Sr2BN2Br (space group No. 166) by PBEsol => cell length a 4.085 Å, unit cell dimension c 26.44 Å, density 3.832 g/cm3, mean distance to the closest neighbouring atom 2.048 Å, shortest Br–X distance (X in the first shell) 3.255 Å, distance from bromine to the furthest atom in its first coordination sphere 3.255 Å; vs experiment: a = 4.117 Å (powder X-ray diffraction); Sr2BN2Br (trigonal): density 3.77 g/cm³ (X-ray density)
Sr2Ca2As2O (space group No. 35), biaxially strained by -2% in the (100) plane by r2SCAN => cell length a 6.718 Å, b-axis lattice constant 15.59 Å, unit cell dimension c 6.548 Å, density 4.080 g/cm3, mean distance to the closest neighbouring atom 2.614 Å, shortest Sr–X distance (X in the first shell) 2.411 Å
ZrWTe8 (space group No. 89), biaxially strained by +2.4% in the (001) plane by PBEsol => cell length a 6.617 Å, unit cell dimension c 6.802 Å, density 7.225 g/cm3, mean distance to the closest neighbouring atom 2.844 Å, shortest W–X distance (X in the first shell) 2.833 Å, distance from tungsten to the furthest atom in its first coordination sphere 2.833 Å
ZrFeSi2 (space group No. 71) by PBE => cell length a 5.169 Å, b-axis lattice constant 7.744 Å, unit cell dimension c 17.12 Å
Ba2ZrSnO6 (space group P4/mmm) by LDA => cell length a 5.796 Å, unit cell dimension c 4.129 Å, density 6.950 g/cm3, mean distance to the closest neighbouring atom 2.218 Å
WMoS4 (space group No. 6) by PBE+D3(BJ) => cell length a 5.466 Å, b-axis lattice constant 3.155 Å, unit cell dimension c 6.280 Å, density 6.537 g/cm3, mean distance to the closest neighbouring atom 2.401 Å, conventional unit cell angle β 106.9 °
InGa3O6 (space group No. 146), biaxially strained by +3% in the (0001) plane by LDA => cell length a 5.243 Å, unit cell dimension c 13.23 Å, density 6.645 g/cm3, mean distance to the closest neighbouring atom 1.970 Å, shortest O–X distance (X in the first shell) 1.944 Å, distance from oxygen to the furthest atom in its first coordination sphere 2.271 Å
MoW2N3 (space group I4/mmm) by r2SCAN => cell length a 2.897 Å, unit cell dimension c 14.69 Å, density 13.62 g/cm3, mean distance to the closest neighbouring atom 2.122 Å, shortest W–X distance (X in the first shell) 2.159 Å, distance from tungsten to the furthest atom in its first coordination sphere 2.242 Å
ZrNF (space group F-43m) by PBEsol => cell length a 5.153 Å, density 6.029 g/cm3, mean distance to the closest neighbouring atom 2.231 Å, shortest F–X distance (X in the first shell) 2.231 Å, distance from fluorine to the furthest atom in its first coordination sphere 2.231 Å
Co4HfZrSi4 (space group No. 12), +2% [100] uniaxial strain by PBEsol => cell length a 10.45 Å, b-axis lattice constant 3.677 Å, unit cell dimension c 7.379 Å, density 7.785 g/cm3, mean distance to the closest neighbouring atom 2.343 Å, shortest Co–X distance (X in the first shell) 2.214 Å
Ba3ZrTi2O9 (space group No. 123), biaxially strained by -1.2% in the (001) plane by PBEsol => cell length a 4.011 Å, unit cell dimension c 12.17 Å, density 6.301 g/cm3, mean distance to the closest neighbouring atom 2.150 Å, shortest Ti–X distance (X in the first shell) 1.952 Å, distance from titanium to the furthest atom in its first coordination sphere 2.005 Å
TiMoN2 (space group P63/mmc), +1% biaxial strain in the (0001) plane by PBEsol => cell length a 2.862 Å, unit cell dimension c 11.04 Å, density 7.289 g/cm3, mean distance to the closest neighbouring atom 2.144 Å, shortest Ti–X distance (X in the first shell) 2.135 Å, distance from titanium to the furthest atom in its first coordination sphere 2.135 Å
InGaAs2 (space group Aem2), -0.5% uniaxial strain along [001] by r2SCAN => cell length a 8.361 Å, b-axis lattice constant 8.339 Å, unit cell dimension c 11.67 Å, density 5.460 g/cm3, mean distance to the closest neighbouring atom 2.499 Å, shortest Ga–X distance (X in the first shell) 2.454 Å
Ge3C (space group No. 156) by PBEsol => cell length a 3.611 Å, unit cell dimension c 12.11 Å, density 5.586 g/cm3, mean distance to the closest neighbouring atom 2.145 Å, shortest C–X distance (X in the first shell) 1.992 Å, distance from carbon to the furthest atom in its first coordination sphere 2.162 Å
ZrHf7Si8 (space group No. 47), P = 4 GPa by r2SCAN => cell length a 3.840 Å, b-axis lattice constant 7.591 Å, unit cell dimension c 9.294 Å, density 9.595 g/cm3, mean distance to the closest neighbouring atom 2.697 Å, shortest Zr–X distance (X in the first shell) 2.710 Å
Ga4PAs3 (space group P3m1) by PBE => cell length a 4.008 Å, unit cell dimension c 13.21 Å, density 4.830 g/cm3, mean distance to the closest neighbouring atom 2.447 Å, shortest Ga–X distance (X in the first shell) 2.399 Å, distance from gallium to the furthest atom in its first coordination sphere 2.496 Å
NiN6H12O4 (space group No. 12) by r2SCAN+rVV10 => cell length a 10.46 Å, b-axis lattice constant 6.581 Å, unit cell dimension c 5.758 Å, density 2.019 g/cm3, mean distance to the closest neighbouring atom 1.128 Å, conventional unit cell angle β 114.8 °; vs experiment: a = 10.628, b = 6.887, c = 5.974 Å (single crystal, 295 K, single-crystal X-ray diffraction, on the paper's own axes), density 1.82 g/cm³ (trans, monoclinic, 295 K)
ZrTiO4 (space group No. 51), +1.5% [010] uniaxial strain by PBEsol => cell length a 3.886 Å, b-axis lattice constant 3.938 Å, unit cell dimension c 10.06 Å, density 4.380 g/cm3, mean distance to the closest neighbouring atom 1.987 Å, shortest Zr–X distance (X in the first shell) 2.033 Å; vs experiment: unstrained ZrTiO4 (orthorhombic, Pbcn): density 5.15 g/cm³ (theoretical density from unit cell)
Ni3Au3Al2 (space group No. 160), P = 20 GPa by PBEsol => cell length a 4.121 Å, unit cell dimension c 20.56 Å, density 13.52 g/cm3, mean distance to the closest neighbouring atom 2.447 Å, mean Au-site bond distance (CN = 14) 2.725 Å
Mg3Sb2 (space group P-3m1) by r2SCAN => cell length a 4.567 Å, unit cell dimension c 7.244 Å, density 4.016 g/cm3, mean distance to the closest neighbouring atom 2.879 Å; vs experiment: a = 4.582, c = 7.243 Å (La2O3 type, alpha form), density 4.088 g/cm³ (α)
NaFe3O2F6 (space group No. 14) by PBE+U => cell length a 5.665 Å, b-axis lattice constant 4.858 Å, unit cell dimension c 10.48 Å, conventional unit cell angle β 97.00 °
NbMoO5 (space group No. 38), P = 4 GPa by PBE => cell length a 3.801 Å, b-axis lattice constant 3.833 Å, unit cell dimension c 12.94 Å, density 4.737 g/cm3, mean distance to the closest neighbouring atom 1.897 Å, shortest O–X distance (X in the first shell) 1.815 Å
GeSi3 (space group No. 42) by PBE => cell length a 3.905 Å, b-axis lattice constant 9.514 Å, unit cell dimension c 9.630 Å, density 2.913 g/cm3, mean distance to the closest neighbouring atom 2.379 Å
V2Sn2S7Se (space group No. 156), +1% [11-20] uniaxial strain by PBE+D3(BJ) => cell length a 3.499 Å, unit cell dimension c 22.51 Å, density 4.447 g/cm3, mean distance to the closest neighbouring atom 2.467 Å, shortest Sn–X distance (X in the first shell) 2.535 Å, distance from tin to the furthest atom in its first coordination sphere 2.545 Å
GeSi2N4 (space group No. 9), biaxially strained by -2% in the (001) plane by PBE => cell length a 6.446 Å, b-axis lattice constant 9.205 Å, unit cell dimension c 5.727 Å, density 4.362 g/cm3, mean distance to the closest neighbouring atom 1.747 Å, shortest Ge–X distance (X in the first shell) 1.817 Å
Lu2ScAlO6 (space group No. 87), P = 16 GPa by r2SCAN => cell length a 5.214 Å, unit cell dimension c 7.507 Å, density 8.427 g/cm3, mean distance to the closest neighbouring atom 1.926 Å, shortest O–X distance (X in the first shell) 1.792 Å, distance from oxygen to the furthest atom in its first coordination sphere 2.271 Å
SrCr2As2 (space group No. 139), +2.4% [001] uniaxial strain by PBE => cell length a 3.894 Å, unit cell dimension c 13.42 Å, density 5.575 g/cm3, mean distance to the closest neighbouring atom 2.652 Å, shortest Cr–X distance (X in the first shell) 2.493 Å, distance from chromium to the furthest atom in its first coordination sphere 2.753 Å; vs experiment: unstrained SrCr2As2 (I4/mmm): a = 3.918, c = 13.05 Å
MnFe2 (space group No. 12), +2.4% [001] uniaxial strain by PBEsol => cell length a 7.791 Å, b-axis lattice constant 3.412 Å, unit cell dimension c 2.521 Å, density 8.669 g/cm3, mean distance to the closest neighbouring atom 2.429 Å, shortest Mn–X distance (X in the first shell) 2.457 Å
Re3Mn3In2C2 (space group No. 115), biaxially strained by -1.5% in the (001) plane by PBEsol (remark: not the ground state) => cell length a 3.970 Å, unit cell dimension c 8.059 Å, density 12.77 g/cm3, mean distance to the closest neighbouring atom 2.147 Å, shortest Re–X distance (X in the first shell) 1.987 Å, distance from rhenium to the furthest atom in its first coordination sphere 2.086 Å
In6AlBN2P6 (space group No. 44), +0.75% [010] uniaxial strain by PBE => cell length a 7.725 Å, b-axis lattice constant 7.868 Å, unit cell dimension c 11.02 Å, density 4.665 g/cm3, mean distance to the closest neighbouring atom 2.182 Å, shortest N–X distance (X in the first shell) 2.200 Å
TiTaRuCo (space group No. 99), biaxially strained by +3% in the (110) plane by PBE => cell length a 3.083 Å, unit cell dimension c 6.363 Å, density 10.69 g/cm3, mean distance to the closest neighbouring atom 2.621 Å, shortest Ta–X distance (X in the first shell) 2.654 Å, distance from tantalum to the furthest atom in its first coordination sphere 3.259 Å
In2GaPAs2 (space group Cm), +1% biaxial strain in the (001) plane by PBEsol => cell length a 13.88 Å, b-axis lattice constant 4.192 Å, unit cell dimension c 5.835 Å, density 5.197 g/cm3, mean distance to the closest neighbouring atom 2.467 Å, shortest Ga–X distance (X in the first shell) 2.368 Å